DFT results

Crystal & Space group & Method & Remark & Result & measured \\
\hline
Sc4As3Te & Cmmm, orthorhombic & r2SCAN & metallic, and in good metals electrons carry most of the heat & Wiedemann–Franz estimate of κe at T = 300 K 39 W/(m K); B/G ratio 1.48; longitudinal wave speed cL 5.66 km/s; transverse elastic wave velocity vt 3.37 km/s; Debye sound velocity vD 3.73 km/s; Debye temp. 399 K; κph,min 0.89 W/(m K) & - \\
Ba3CaAu & Pm-3m & r2SCAN & metallic, and in good metals electrons carry most of the heat & Wiedemann–Franz estimate of κe at T = 300 K 17 W/(m K); B/G ratio 1.93; longitudinal wave speed cL 2.66 km/s; transverse elastic wave velocity vt 1.47 km/s; Debye sound velocity vD 1.64 km/s; Debye temp. 129 K; κph,min 0.22 W/(m K) & - \\
Pt5HgP & P4/mmm & r2SCAN & metallic, and in good metals electrons carry most of the heat & electronic contribution to the thermal conductivity (WF law, PBEsol with SOC, 300 K) 34 W/(m K); B/G ratio 3.82; longitudinal wave speed cL 4.04 km/s; transverse elastic wave velocity vt 1.78 km/s; Debye sound velocity vD 2.01 km/s; Debye temp. 238 K; κph,min 0.67 W/(m K) & - \\
VRuGa & I4mm, tetragonal & r2SCAN & metallic, and in good metals electrons carry most of the heat & Wiedemann–Franz estimate of κe at T = 300 K 30 W/(m K); B/G ratio 2.15; longitudinal wave speed cL 6.15 km/s; transverse elastic wave velocity vt 3.30 km/s; Debye sound velocity vD 3.68 km/s; Debye temp. 460 K; κph,min 1.2 W/(m K) & - \\
HfRhPdPt & Pmmm & r2SCAN & metallic, and in good metals electrons carry most of the heat & Wiedemann–Franz estimate of κe at T = 300 K 36 W/(m K); B/G ratio 2.21; longitudinal wave speed cL 4.86 km/s; transverse elastic wave velocity vt 2.58 km/s; Debye sound velocity vD 2.88 km/s; Debye temp. 344 K; κph,min 0.89 W/(m K) & - \\
CaLaAgGa & F-43m & r2SCAN & metallic, and in good metals electrons carry most of the heat & Wiedemann–Franz estimate of κe at T = 300 K 18 W/(m K); B/G ratio 2.33; longitudinal wave speed cL 3.75 km/s; transverse elastic wave velocity vt 1.96 km/s; Debye sound velocity vD 2.19 km/s; Debye temp. 220 K; κph,min 0.48 W/(m K) & - \\
Ta2C (ditantalum carbide) & P-31m, trigonal & r2SCAN & metallic, and in good metals electrons carry most of the heat & Wiedemann–Franz estimate of κe at T = 300 K 24 W/(m K); B/G ratio 1.89; longitudinal wave speed cL 5.67 km/s; transverse elastic wave velocity vt 3.15 km/s; Debye sound velocity vD 3.51 km/s; Debye temp. 436 K; κph,min 1.2 W/(m K) & - \\
ferrite (elemental iron) & - & r2SCAN & metallic, and in good metals electrons carry most of the heat & carrier thermal conductivity LσT at 300 K calculated with PBEsol 120 W/(m K); B/G ratio 2.60; longitudinal wave speed cL 5.78 km/s; transverse elastic wave velocity vt 2.92 km/s; Debye sound velocity vD 3.27 km/s; Debye temp. 428 K; κph,min 1.2 W/(m K) & longitudinal speed of sound 5920 m/s, or 5.92 km/s (acoustic wave velocities), transverse speed of sound 3.2 km/s (isotropic average), mean speed of sound 3.47 km/s (polycrystal, 300 K, nuclear resonant inelastic X-ray scattering), Debye temperature 467 K (bulk Fe, approximate value) \\